First-principles data

silver aluminium oxide (AgAlO2) in Pna21, Ca_Ag, 1 out of 8
functional: PBEsol
computed widest gap in the density of states around EF: 0.758 eV
computed electronic gap between occupied and empty levels: 0.000 eV
measured: undoped AgAlO2 (Pna21): band gap 2.95 eV (powder)

Ag4Al2CoMnS8 in C2
functional: r2SCAN
magnetic moment: 0.4 μB per atom

AlCuPt2 in P4/mmm, Ge_Cu, 1 out of 8
functional: r²SCAN+D3(BJ)-ATM
substitution energy E_sub: 0.5 eV

Zr2IrPtGaAl in Amm2
functional: PET-OMAD-S (machine-learned potential)
volume: 17 A^3/atom